Calculated properties

We ran PBE0 on BaSrTl2I6 (space group R3) (+3% uniaxial strain along [0001]) and found that its onset of strong absorption (10 per μm) is 5.160 eV, its reflectance at 589 nm is 9.984 %, its refractive index at 589 nm is 1.924, its extinction coefficient at 589 nm is 0.000, its refractive index at 193 nm is 2.260 and its extinction coefficient at 193 nm is 1.463.
We ran HSE06 hybrid DFT on FeB-type HfSi and found that its formation energy is -0.88 eV per atom. Measurements on it find a formation enthalpy of -0.737 eV/atom (298 K).
When InCuSe2 (space group No. 12) is calculated with r2SCAN meta-GGA (remark: doubtful: it includes the strain energy of another functional's geometry), the energy relative to the R-3m order is 3.014 meV/atom.
When Au5Ag4Sb (space group P3m1) is calculated with HSE06 hybrid DFT, the density of states within about 0.2 eV of the Fermi level is 0.216 states/eV per atom.
We ran HSE06 hybrid DFT on scheelite-type WPbO4 (space group No. 88) and found that its computed band gap is 4.52 eV. When WPbO4 (I41/a) is measured, the optical gap is 4.3 eV (exciton peak from polarized reflectivity).
We ran PBEsol+SOC on CsCl-type ZnO and found that its density of states within about 0.2 eV of the Fermi level is 0.262 states/eV per atom and its mean Fermi velocity is 1.486 10⁵ m/s.
We ran DFT (PBEsol) on Al3AgNi2 (space group No. 156) and found that its bulk modulus is 129 GPa.
We ran rev-vdW-DF2 on HfO3 (space group No. 63) (remark: doubtful) and found that its hole mass (harmonic mean over directions) is 3.332 m_e.
We ran TPSS on double perovskite WMgCa2O6 and found that its onset of strong absorption (10 per μm) is 3.764 eV, its reflectance at 589 nm is 16.18 %, its refractive index at 589 nm is 2.346, its extinction coefficient at 589 nm is 0.000, its refractive index at 193 nm is 1.510 and its extinction coefficient at 193 nm is 0.362.
We ran r2SCAN meta-GGA on HfAu5Zn4 (space group P4/mmm) (+2% biaxial strain in the (001) plane, other dimensions held) and found that its density of states within about 0.2 eV of the Fermi level is 0.378 states/eV per atom and its mean in-plane stress, positive in tension is 4.970 GPa.
When PbZrHf2O8 (space group No. 111) is calculated with PET-OMat-S (machine-learned potential) (remark: without LO-TO splitting), the highest zone-center phonon frequency is 667 cm⁻¹.
When ScSb (space group P63/mmc) is calculated with DFT (PBEsol), the elastic constant C13 is 54.15 GPa, the elastic constant C33 is 132.8 GPa, the elastic constant C44 is 65.31 GPa, the Poisson's ratio (Hill average) is 0.265, the longitudinal speed of sound in a polycrystal is 4.749 km/s and the transverse speed of sound in a polycrystal is 2.687 km/s.
We ran optPBE-vdW on Ga2Mo2C (space group No. 194) (+0.8% axial strain in the [0001] direction) and found that its volume is 14.9 Å³ per atom.
When As4Se2S3 (space group No. 15) (-2.4% axial strain in the [100] direction) is calculated with MGGAC, the mean electron effective mass is 0.58 electron masses.
We ran DFT-LDA on TaSe5 (space group No. 63) (at 4.5 gigapascals) and found that its density of states within about 0.4 eV of the Fermi level is 0.336 states/eV per atom.
We ran HSE06+D3 on La4HF3Cl8 (space group No. 44) (at 0.5 gigapascals) and found that its computed band gap is 5.50 eV.